With rVV10, we obtain for Ti2NbTe2 (space group I4/mmm, #139) (remark: without LO-TO splitting) an ω_max(Γ) of 244 cm-1.
Calculations on Au6LiAg (space group Cmmm, #65) (-1.5% uniaxial strain along [010]) with MACE-MPA-0 (machine-learned potential) yield an E_strained − E_unstrained of 0.532 meV per atom and a uniaxial stress (tension positive) of -0.627 GPa.
Calculations on Mg3N2 (space group R-3c, #167) (+0.5% uniaxial strain along [0001]) with HSE06 yield a theoretical lowest direct band-gap energy E_dir of 2.309 eV. Experiment gives unstrained Mg3N2 (anti-bixbyite, Ia-3) a band gap of 2.8 eV.
Calculations on LiAgAl2S4 (space group I-42m) with PBEsol yield a C44 of 24.52 GPa, a VRH Poisson's ratio of 0.339, an aggregate compressional wave velocity VP of 5.400 km s⁻¹, a polycrystalline shear wave velocity of 2.666 km s⁻¹ and a θD^el of 328.5 K.
Calculations on NiSnF6 (space group R-3, #148) (-1% uniaxial strain along [0001]) with HSE06 yield a V/N of 14.0 Å^3/atom. In experiments on unstrained NiSnF6 (R-3), the volume is 13.18 Å³/atom (diffraction).
Calculations on VZr2S6 (space group P-31m, #162) with LDA (remark: doubtful: it includes the strain energy of another functional's geometry) yield a heat of formation of -1.37 eV atom⁻¹.
Calculations on CaAuHg3 (space group I4mm) (on the lattice of CaAuZn3) with r2SCAN yield a lowest optical-branch frequency at the BZ center (negative for an imaginary mode) of -30.15 cm-1.
With PET-MAD-S 1.6 (machine-learned potential), we obtain for FrCsPb2F6 (space group Fm-3m) (-1.6% biaxial strain in the (111) plane) a V/N of 22.4 Å^3/atom.
With PBEsol, we obtain for Ag2GeS3 (space group Cc, #9) a V/N of 21.5 Å^3/atom. Measurements on Ag2GeS3 (Cmc21) find a volume of 22.06 Å³/atom (diffraction).
Calculations on Ga2SeS (space group P3m1) (+0.5% uniaxial strain along [1-100]) with r2SCAN+D3(BJ) yield a theoretical bandgap energy of 1.71 eV.
With LDA, we obtain for YIn2BiSeS3 (space group Pm, #6) (remark: doubtful: it includes the strain energy of another functional's geometry) a heat of formation of -0.88 eV atom⁻¹.
Calculations on ZrNbAs (space group I4/mmm, #139) (-0.8% biaxial strain in the (001) plane) with HSE06 (remark: doubtful) yield an E_strained − E_unstrained of 2.392 meV per atom.
Calculations on MgVGe (space group P4/nmm, #129) (at 2 GPa) with r2SCAN yield a volumetric change of -1.934 %.
Calculations on KAuC2 (space group P4/mmm, #123) with r2SCAN yield a heat of formation of 0.07 eV atom⁻¹.
With SCAN, we obtain for PbCu2O3 (space group P2/m, #10) a theoretical bandgap energy of 0.00 eV.
Calculations on LaSc2NC2 (space group P-3m1, #164) with HSE06 yield an average DOS within approximately ±0.2 eV of the Fermi level of 0.728 states/eV per atom.
With GAM, we obtain for CsRbHOCl (space group P1) (+1.5% biaxial strain in the (001) plane, other dimensions held) (remark: without LO-TO splitting) an ω_max(Γ) of 3862 cm-1.
With optB86b-vdW, we obtain for RbCeS2 (space group R-3m, #166) (remark: doubtful: the gap is so narrow that the bands may be crossed or inverted) a theoretical bandgap energy of 0.10 eV.
With r2SCAN, we obtain for CuBi2VO6 (space group C2/m, #12) (remark: doubtful: a missing or small moment may come from starting with too little spin, or none) an average DOS within approximately ±0.2 eV of the Fermi level of 0.220 states/eV per atom.
With HSE06, we obtain for Cu3O (space group P-31m, #162) (at 3 GPa) (remark: doubtful) a theoretical lowest direct band-gap energy E_dir of 0.859 eV.
Calculations on Mg5ZnO6 (space group P4/mmm) (at 4.5 GPa) with HSE06+BSE yield a n(589 nm) with excitonic effects of 1.895.
With PBEsol, we obtain for In4Al2NSbAs4 (space group Pm, #6) (+1.5% uniaxial strain along [100]) (remark: without LO-TO splitting) an ω_max(Γ) of 484 cm-1.
With PBEsol, we obtain for Y2CuAgC (space group P4/mmm, #123) a lowest optical-branch frequency at the BZ center (negative for an imaginary mode) of 59.34 cm-1.
With PBEsol, we obtain for CdSnAsSb (space group R3m, #160) (+4.5% uniaxial strain along [0001], other dimensions held) (remark: without LO-TO splitting) an ω_max(Γ) of 209 cm-1.
With PBEsol, we obtain for Pb4HgSe2Te3 (space group R3m) a hole effective mass (harmonic mean over directions) of 0.536 m₀.
Calculations on Sr2CuI6 (space group C2/m, #12) with PBEsol+SOC yield an average DOS within approximately ±0.2 eV of the Fermi level of 0.680 states/eV per atom, a largest atomic spin magnetic moment of 0.140 Bohr magnetons and a maximum magnitude of the site-projected orbital moment of 0.006 Bohr magnetons.
With PBEsol, we obtain for NbVB8 (space group C2/m, #12) (at 12 GPa) (remark: without LO-TO splitting) an ω_max(Γ) of 939 cm-1.
Calculations on RuPd2NiGe2 (space group P-4m2, #115) with PBEsol yield an in-plane ρλ product of 9.803 10⁻¹⁶ Ω m², an out-of-plane (c-axis) ρλ product of 17.35 10⁻¹⁶ Ω m², a VRH Poisson's ratio of 0.392, an aggregate compressional wave velocity VP of 4.915 km s⁻¹, a polycrystalline shear wave velocity of 2.074 km s⁻¹ and a θD^el of 288.9 K.
With r2SCAN, we obtain for TiCr2 (space group Fd-3m, #227) (-1.5% biaxial strain in the (001) plane) (remark: without LO-TO splitting) an ω_max(Γ) of 422 cm-1.
Calculations on Rb2TlPO4 (space group Imm2, #44) with evGW@r2SCAN yield a theoretical lowest direct band-gap energy E_dir of 6.553 eV.
With HSE06, we obtain for Cu4Zn2Si2Se7S (space group Pm, #6) a density ρ of 5.041 g cm⁻³, an avg. NN distance rNN of 2.305 Å, an a of 6.421 Å, a unit-cell parameter b of 7.735 Å, a lattice parameter c of 6.804 Å and an angle between the a and c axes of the conventional cell of 90.01 deg.
Calculations on Mg3Au4Sn (space group Im-3m, #229) with PBEsol yield an average DOS within approximately ±0.2 eV of the Fermi level of 0.301 states/eV per atom.